Simulation summary

crystal, space group, system, method, remark, result, expt.
NbReS3Se, P3m1, -, PBE+D3(BJ), -, formation energy -0.72 eV per atom, -
vacancy-ordered double perovskite Cs2HfCl6, -, -, DFT-HSE06, -, calculated minimum vertical band gap 5.224 eV, "optical gap 5.6 eV (powder, photoluminescence excitation maximum of the intrinsic 375 nm emission)"
HfPdPb, Cmcm, at 10 GPa, DFT-r2SCAN, "doubtful: the average over energy may be far from the value at the Fermi level itself, and can even change the other way", electronic DOS in a window of about ±0.4 eV centered on the Fermi energy 0.541 states/eV per atom, -
PbHfO3, P4mm, -0.8% uniaxial strain along [001], DFT-PBEsol, -, mean transverse strain ε_trans 0.226 %, -
CsBiF4, R-3m, +0.75% shear strain between [0001] and [1-100], HSE06@PBE, -, calculated minimum vertical band gap 6.082 eV, -
Ba2SbTaO6, P4/mmm, -, DFT (LDA), -, electronic DOS in a window of about ±0.2 eV centered on the Fermi energy 0.105 states/eV per atom, -
Cr3FeO6, R3, -2% biaxial strain in the (0001) plane, DFT-PBE, doubtful, maximum atom-resolved spin moment 3.760 Bohr magnetons; E_strained − E_unstrained 7.137 meV/atom, -
TiCrN2, P3m1, -, DFT-r2SCAN, -, magnetic moment 0.69 μ_B/atom, -
Cs2AgBiBr6, P4/mmm, P4/mmm order with 67% unlike pairs, DFT-PBEsol, -, mass density 4.984 g/cm^3; ⟨dNN⟩ 3.030 Å, -
CoTiNi2Ge4, Pm, -, DFT-PBEsol, -, formation energy -0.31 eV per atom, -
NbPO5, P4/nmm, started as P4/nmm, DFT (LDA), doubtful: it includes the strain energy of another functional's geometry, energy relative to the Pnma phase -2.13 meV/atom, -
PtSiCSn, R3m, -, optB88-vdW, -, minimum optical phonon frequency ω_min at the Γ point (imaginary modes negative) 78.55 cm-1, -
BaSrTi2O6, R3m, "+1.5% biaxial strain in the (0001) plane, other dimensions held", PET-OMAD-S (machine-learned potential), -, E_strained − E_unstrained 5.641 meV/atom; mean in-plane normal stress in the tension-positive convention 4.756 GPa, -
TaMnCoAl, F-43m, -, DFT (LDA), -, atomic volume 12.4 Å^3/atom, -
Ga2TeSe, -, "sheet, +2% uniaxial strain in its plane, at right angles to a shortest lattice vector, other dimensions held", HSE06@PBE, doubtful, electron affinity 4.10 eV, -
ordered Mg0.5Zn0.5O, R-3m, -, DFT-r2SCAN, without LO-TO splitting, highest phonon wavenumber at q = 0 (without LO–TO splitting) 635 cm-1, -
EuPd4C4, P4_2/nmc, -, PBE+U, -, lattice parameter along the a axis 5.425 Å; c-axis length 7.904 Å, -
Pt3NiGeSi3, Pm, at 8 GPa, DFT-PBE, -, atomic volume 14.4 Å^3/atom, -
MnFe2PdNi12, R-3m, -, PET-OMat-S (machine-learned potential), -, Hill-averaged shear modulus GH 88.21 GPa; E_VRH 227.1 GPa; C11 323.2 GPa; C12 118.7 GPa; C13 94.72 GPa; C33 340.1 GPa, -
Ta4VC5, C2/m, -, DFT-PBEsol, -, electronic DOS in a window of about ±0.2 eV centered on the Fermi energy 0.348 states/eV per atom, -
Mn2HgS3, Imm2, spins ferromagnetic, DFT-r2SCAN, -, magnetic moment 1.67 μ_B/atom, -
ordered In0.5Ga0.5As, Aem2, -0.5% uniaxial strain along [001], DFT-r2SCAN, -, E_strained − E_unstrained 0.139 meV/atom; uniaxial stress (tension positive) -0.324 GPa, -
InGa3As4, P-43m, -, DFT-PBEsol, doubtful: it includes the strain energy of another functional's geometry, formation energy -0.26 eV per atom, -
In3Al3P5As, P3m1, -, MACE-MPA-0 (machine-learned potential), -, minimum optical phonon frequency ω_min at the Γ point (imaginary modes negative) 38.83 cm-1, -
VTi2NbSi8, Amm2, on the lattice of HfTi2NbSi8, DFT-PBEsol, -, ⟨dNN⟩ 2.508 Å; V-site bond length averaged over the 10 nearest neighbours 2.666 Å, -
ordered Hf0.5Zr0.5O2, Cmmm, -, rev-vdW-DF2, -, calculated bandgap 3.50 eV, -
ordered In0.8Ga0.2P, Imm2, -, DFT (LDA), -, calculated bandgap 0.63 eV, "In0.8Ga0.2P (alloy, F-43m): band gap 1.54 eV (single crystal, 300 K, direct, absorption)"
In5P3As2, R3m, -, DFT-PBE, -, calculated minimum vertical band gap 0.307 eV, "In5P3As2 (alloy, F-43m): band gap 0.93 eV (film, 4 K, photoluminescence)"
HfZr2TaN4, P3m1, -, DFT-PBE, -, electronic DOS in a window of about ±0.4 eV centered on the Fermi energy 0.323 states/eV per atom, -
Cd2ZnTe3, I-4m2, "-3% biaxial strain in the (001) plane, other dimensions held", Stillinger-Weber (force field), -, E_strained − E_unstrained 19.79 meV/atom; mean in-plane normal stress in the tension-positive convention -3.449 GPa, -
Hg2AsBr, P3m1, -, DFT-PBEsol, -, atomic volume 27.3 Å^3/atom, -
GdYN2, P-6m2, -, DFT-PBEsol, -, lattice parameter along the a axis 4.013 Å; c-axis length 4.909 Å; mass density 6.650 g/cm^3; ⟨dNN⟩ 2.317 Å; distance from nitrogen to the closest atom in its first coordination shell 2.317 Å; d_max from N to its first coordination shell 2.454 Å, -